DFT results

## Ga7P2As2Sb3 (#119)
DFT-HSE06 results
calculated minimum direct energy gap: 0.842 eV
hole conductivity effective mass (directional harmonic mean): 0.133 m_0

## Hg2ZnSeTe2 (Imm2)
DFT-HSE06 results
calculated minimum direct energy gap: 0.352 eV

## ZrOTe (#129)
DFT-r2SCAN results
calculated minimum direct energy gap: 1.201 eV

## SrMgCu2As2 (P-3m1)
DFT-HSE06 results
calculated minimum direct energy gap: 0.685 eV
hole conductivity effective mass (directional harmonic mean): 0.118 m_0

## Ag2InGaTe4 (#82), at 2 GPa
evGW@r²SCAN results
calculated minimum direct energy gap: 1.286 eV
expt.: AgGa0.5In0.5Te2 (alloy, I-42d): band gap = 1.16 eV (film, 295 K, optical absorption edge)

## SnPb3SeTe3 (#160)
DFT (LDA) results
calculated minimum direct energy gap: 0.247 eV

## CuInSiS4 (#82), +1% biaxial strain in the (001) plane, other dimensions held
DFT-HSE06 results
calculated minimum direct energy gap: 2.773 eV

## Cs2ZnCl4 (#139)
DFT-HSE06 results
calculated minimum direct energy gap: 5.024 eV